AgCsBr2Cl [I4/mmm, tetragonal] by TASK => reflectance at 589 nm 23.72 %, refractive index at 589 nm 0.939, extinction coefficient at 589 nm 1.079, refractive index at 193 nm 1.786, extinction coefficient at 193 nm 0.244
LiPd8 [I4/mmm, tetragonal], on the lattice of Pd8Cu by HSE03 => density of states within about 0.2 eV of the Fermi level 0.964 states/eV per atom
BaN6 (barium diazide) [P2_1/m, monoclinic] by PET-OMat-S (machine-learned potential) => bulk modulus 33 GPa [experiment: bulk modulus = 42 GPa]
PbIr [Cmcm, orthorhombic] by r2SCAN => volume 21.1 Å³/atom [experiment: PbIr (P63/mmc): volume = 19.21 Å³/atom (diffraction)]
Ti2Se3Te [P3m1] by rev-vdW-DF2 => volume 23.3 Å³/atom
C40 tantalum disilicide, -1% uniaxial strain along [11-20] by PBEsol => density of states within about 0.2 eV of the Fermi level 0.375 states/eV per atom, energy relative to the unstrained cell 1.742 meV/atom, uniaxial stress, positive in tension -3.728 GPa
Yb4As2O [I4/mmm, tetragonal] by vdW-DF2 => volume 23.7 Å³/atom
IrPt4Ag3 [P3m1], +1.5% biaxial strain in the (0001) plane by r2SCAN (remark: doubtful) => largest spin moment on one atom 0.707 μB
ordered Fe2Si1.5Ge1.5 [C222, orthorhombic] by r2SCAN => formation energy 0.01 eV/atom
Ta7Ir [Pm-3] by SevenNet-0 (machine-learned potential) => shear modulus (Hill average) 53.95 GPa, Young's modulus (Hill average) 149.5 GPa, elastic constant C11 305.9 GPa, elastic constant C12 174.9 GPa, elastic constant C44 47.38 GPa, Poisson's ratio (Hill average) 0.386
Ba2NCl [R-3m] by LDA => electron effective mass 0.57 m_e
Cu7V [Fm-3m, cubic] by vdW-DF2 (remark: doubtful: it includes the strain energy of another functional's geometry) => formation energy 0.19 eV/atom
Al7Ti [Fm-3m, cubic] by PBEsol => computed band gap 0.00 eV
K3FeO4 (potassium ferrate(V)) [I4/mmm, tetragonal] by r2SCAN => volume 17.4 Å³/atom [experiment: K3FeO4 (Pnma): volume = 17.15 Å³/atom (diffraction)]
ZnMgPb2Se4 [Pm, monoclinic] by HSE06 => computed smallest direct gap 2.546 eV, hole mass (harmonic mean over directions) 0.628 m_e
Pt7Mn [I4/mmm, tetragonal], +1% uniaxial strain along [110] by r2SCAN => computed band gap 0.00 eV